First-principles data

WOBr3 (space group C2/m), +2% uniaxial strain along [100], other dimensions held | r²SCAN+rVV10 | calculated band gap Eg 0.00 eV
orthorhombic Al7Ru (space group No. 47) | PET-OMAD-S (machine-learned potential) | bulk modulus B 103 GPa
monoclinic WMoNb4C2N4 (space group No. 8) | PBEsol | mean density of states in a window of roughly ±0.4 eV centred on EF 0.207 states/eV per atom | isotropic shear modulus μ (Hill approximation) 226.7 GPa | Hill-averaged Young's modulus 557.7 GPa | ω_max(Γ) of the simulation cell 679.3 1/cm | E_mix (ref. Nb2WCN2 and Nb2MoCN2, both Amm2) -1.090 meV per atom | Hill-averaged Poisson ratio 0.230
rhombohedral GaW2C (space group No. 160), at the lattice parameters of V2GaC | LAK | calculated band gap Eg 0.00 eV
tetragonal HfZnCu2S4 (space group No. 121) | PBEsol | bulk modulus B 85 GPa
Sn2Si2Ge (space group Cm) | SevenNet-0 (machine-learned potential) | isotropic shear modulus μ (Hill approximation) 16.84 GPa | Hill-averaged Young's modulus 45.74 GPa | ω_max(Γ) of the simulation cell 397.8 1/cm | E_mix (ref. Sn2Si3 and Sn2Ge3, both C2/m) 2.766 meV per atom | Hill-averaged Poisson ratio 0.358 | empirically estimated Vickers hardness 2.543 GPa
monoclinic MnAuO2 (space group No. 12) | MACE-MPA-0 (machine-learned potential) (remark: not the ground state) | lowest zone-centre optic mode frequency (negative when imaginary) 112.2 1/cm
SrCa2F6 (space group P-31m), +1.6% biaxial strain in the (0001) plane | HISS | average volume per atom 17.0 Å³/atom
ScIn3Te6 (space group R3) | r²SCAN+D3(BJ) (remark: doubtful: the gap is so narrow that the bands may be inverted) | electron effective mass m* 0.22 m_0
tetragonal PdNb2 (space group No. 129) | vdW-DF-cx | mean density of states in a window of roughly ±0.2 eV centred on EF 0.829 states/eV per atom
tetragonal LiNa2PSe4 (space group No. 82) | PBEsol | average volume per atom 24.1 Å³/atom
tetragonal GaCuPd4As (space group No. 123) | PBEsol | bulk modulus B 170 GPa
trigonal ZnBeTe2 (space group No. 156), -2.25% equibiaxial strain in (0001) | M05 | calculated band gap Eg 3.16 eV
orthorhombic CaB2O4 (space group No. 66) | N12 | average volume per atom 9.4 Å³/atom; vs experiment: CaB2O4 (Pccn): volume = 10.35 Å³/atom (diffraction)
ZrMoS4 (space group Pm), +1.5% biaxial strain in the (001) plane | TASK | mean density of states in a window of roughly ±0.2 eV centred on EF 0.509 states/eV per atom
trigonal IrKS2 (space group No. 164) | PET-OMat-S (machine-learned potential) | lowest zone-centre optic mode frequency (negative when imaginary) 94.10 1/cm | average κL at room temperature 16.14 W/(m K) | κph(300 K) perpendicular to the c axis 22.62 W/(m K) | phonon thermal conductivity along the c-axis at room temperature 3.183 W/(m K) | κl,avg (300 K, no isotope scattering) 16.60 W/(m K)